Simulation summary

- Ba2TiMnSb4 (I-4m2): PBEsol (remark: doubtful) cell volume per atom 29 Å^3/atom
- HfO4Sn (No. 13), biaxially strained by -2.4% in the (010) plane: SevenNet-l3i5 (machine-learned potential) cell volume per atom 14 Å^3/atom
- Hf3VO8 (Pmm2): LDA cell volume per atom 10 Å^3/atom
- ZrSiO4 (zirconium(IV) silicate) (No. 216), under an applied pressure of 1.5 GPa: PBEsol cell volume per atom 23 Å^3/atom [experiment: ZrSiO4 (I41/amd) at ambient pressure: volume = 10.91 Å³/atom (diffraction)]
- α-LiAlO2 (R-3m), +1.2% biaxial strain in the (0001) plane: PET-MAD-S 1.6 (machine-learned potential) cell volume per atom 8 Å^3/atom [experiment: unstrained LiAlO2 (P41212): volume = 10.43 Å³/atom (345 K, diffraction)]
- Sn4S7Se (Cm), +1.5% biaxial strain in the (100) plane: SevenNet-l3i5+D3(BJ) (machine-learned potential) cell volume per atom 23 Å^3/atom
- B20 cobalt monogermanide, under an applied pressure of 15 GPa: LDA cell volume per atom 11 Å^3/atom
- Mg (elemental magnesium) (No. 225): PET-MAD-S 1.6 (machine-learned potential) cell volume per atom 23 Å^3/atom [experiment: Mg (P63/mmc): volume = 23.24 Å³/atom (diffraction)]
- GaAlO3 (R3c): AM05 cell volume per atom 9 Å^3/atom
- ω-columbium: EAM (force field) cell volume per atom 19 Å^3/atom [experiment: Nb (Im-3m): volume = 18.07 Å³/atom (diffraction)]
- Ti2S2Te (I41md): PBE cell volume per atom 23 Å^3/atom
- GeCSi2O8 (P3), at 15 GPa: PBE cell volume per atom 12 Å^3/atom
- In2GaAlN4 (Pc), -1.6% biaxial strain in the (001) plane: PET-OMat-S+D3(BJ) (machine-learned potential) cell volume per atom 13 Å^3/atom
- O2PbSnZn6 (No. 225): SevenNet-0 (machine-learned potential) cell volume per atom 17 Å^3/atom
- Ge2O6Zr (No. 21): rigid-ion Morse (force field) cell volume per atom 20 Å^3/atom
- As2GaIn (No. 156): PBEsol cell volume per atom 25 Å^3/atom
- tetragonal perovskite strontium zirconium trioxide: PBEsol cell volume per atom 14 Å^3/atom [experiment: SrZrO3 (Pnma): volume = 13.79 Å³/atom (diffraction)]
- HfZrS4 (P-3m1), -1.5% uniaxial strain along [1-100]: MACE-MPA-0+D3(BJ) (machine-learned potential) cell volume per atom 22 Å^3/atom
- AgZr (No. 221): r2SCAN cell volume per atom 20 Å^3/atom [experiment: AgZr (P4/nmm): volume = 19.85 Å³/atom (diffraction)]
- MgTe4Zn3 (No. 38), biaxially strained by +0.75% in the (001) plane: PBEsol cell volume per atom 29 Å^3/atom
- LiNbO3 (C2/m), -1% biaxial strain in the (001) plane: PBE cell volume per atom 12 Å^3/atom [experiment: unstrained LiNbO3 (R3c): volume = 10.62 Å³/atom (293 K, diffraction)]
- YGa2AlN4 (I-4m2): PET-OMAD-S (machine-learned potential) cell volume per atom 11 Å^3/atom
- O3PdSr2 (No. 71), biaxially strained by +0.75% in the (100) plane: MACE-MPA-0 (machine-learned potential) cell volume per atom 16 Å^3/atom [experiment: unstrained O3PdSr2 (Immm): volume = 15.10 Å³/atom (diffraction)]
- AuMn2Zn (No. 123): PET-OMat-S (machine-learned potential) (remark: not the ground state) cell volume per atom 15 Å^3/atom